HSE03 gives BeGeN₂ (I4̄2d, #122) a calculated band gap of 4.24 eV. As measured, BeGeN2 (Pmc21) has a band gap of 4.9 eV (powder, diffuse reflectance).
SCAN gives Zr₃MgN (Pm3̄m, #221) a volume of 18.4 Å³/atom.
M06-SX predicts that Pd₄TiHf₂As₄ (Pm, #6) has a calculated band gap of 0.00 eV.
r²SCAN gives CdSiP2 (I-42d) (-1.5% biaxial strain in the (001) plane) a volume of 21.0 Å³/atom.
PET-OMat-S (machine-learned potential) gives Re₅V₄ (I4/mmm, #139) a formation energy of -0.26 eV/atom.
HSE06+D3 predicts that Sr2SOCl2 (C2) has a mean distance from the Sr site to its first shell of neighbours of 2.461 Å.
PBEsol+D3(BJ) gives Ag₃SO₄F (P4̄3m, #215) an electron effective mass of 0.43 m_e.
AM05 predicts that InMgH₅ (Immm, #71) (remark: doubtful: it includes the strain energy of another functional's geometry) has a formation energy of 0.20 eV/atom.
PBEsol+D3 predicts that LiClF6 (R-3) (remark: doubtful: it relaxed to a cell whose proportions differ from the given one's by over 8%) has a formation energy of -1.24 eV/atom.
HSE predicts that V₂ClI₅ (Amm2, #38) has a largest spin moment on one atom of 1.995 μB.
PET-OMat-S (machine-learned potential) predicts that Ba₃Sb₂Si₂ (Immm, #71) (remark: without LO-TO splitting) has a highest zone-center phonon of 321 cm-1.
PBEsol+DMFT gives CoCu₃ (Immm, #71) a largest lasting moment of a d shell in the paramagnet of 1.253 μB, a largest instantaneous moment of a d shell of 1.684 μB and a mass enhancement of the quasiparticles of 4.003.
rev-vdW-DF2 predicts that SnTe2 (P63mc) has a volume of 31.4 Å³/atom.
MACE-MPA-0 (machine-learned potential) gives ZnPd₂Ni₄Nb (P4̄m2, #115) a bulk modulus of 176 GPa.
SevenNet-l3i5 (machine-learned potential) gives NbGeAs (P4/nmm, #129) a volume of 17.4 Å³/atom.
GGA-PBEsol gives Cr₃Mo₃W₆C₇N₅ (P1, #1) ((001) biaxial strain, ε = +0.5%) a density of states within about 0.4 eV of the Fermi level of 0.332 states/eV per atom, an energy relative to the unstrained cell of 1.159 meV/atom and a mean in-plane stress, positive in tension of 3.828 GPa.
SCAN+rVV10 gives MoO₂ (Pa3̄, #205) a density of states within about 0.4 eV of the Fermi level of 0.226 states/eV per atom, a spin polarisation near the Fermi level of 97.35 % and a largest spin moment on one atom of 1.884 μB.
B1WC gives Sn2BiNbO6 (R3) a calculated band gap of 2.75 eV.
SCAN gives Al₃PtTi₂ (P6₃/mmc, #194) (remark: doubtful: it includes the strain energy of another functional's geometry) a formation energy of -0.87 eV/atom.
LDA (VWN) gives AlMgAg₂Sc₄ (R3̄m, #166) a density of states within about 0.2 eV of the Fermi level of 1.127 states/eV per atom.
DFT-LDA gives CdBaNH (P6₃mc, #186) (remark: doubtful: it includes the strain energy of another functional's geometry) a formation energy of -0.50 eV/atom.
HSE gives alpha-NbO₂ a calculated band gap of 1.46 eV. In experiments on NbO2 (I41/a), the band gap is 0.88 eV.
r²SCAN gives PbCu₂BeSe₄ (Ama2, #40) a volume of 22.5 Å³/atom.
r2SCAN+SOC gives VTiHfN₄ (Cmc2₁, #36) a formation energy of -1.53 eV/atom.
BLYP gives Fe₂WCSn (P4/mmm, #123) a magnetic moment of 0.71 μB/atom.
MACE-MPA-0 (machine-learned potential) gives IrY₆O₁₂ (R3̄, #148) a lowest optical phonon at the zone centre (negative if imaginary) of 102.5 cm⁻¹.
GGA-PBEsol gives MgHg3STe3 (Amm2) a volume of 31.9 Å³/atom.
MACE-MPA-0 (machine-learned potential) gives Bi₂GaZr₃Hf₃ (P6̄2m, #189) a bulk modulus of 104 GPa.
DFT-LDA gives TlLaSe₂ (R3̄m, #166) a volume of 29.7 Å³/atom.
vdW-DF predicts that HfTi2Ga4 (Immm) (at 4 GPa) has a density of states within about 0.2 eV of the Fermi level of 0.464 states/eV per atom.
DFT-LDA predicts that GaInTeS (R3m, #160) (Cm ordering, 100% unlike pairs) has a hole mass (harmonic mean over directions) of 0.358 m_e.
LDA (VWN) gives L10 PtNi (P4/mmm, #123) (+1.5% [001]/[100] shear strain) a magnetic moment of 0.44 μB/atom. Experimentally, unstrained Ni0.5Pt0.5 (alloy, Fm-3m) has a saturation moment per atom of 0.22 μB (average moment per atom).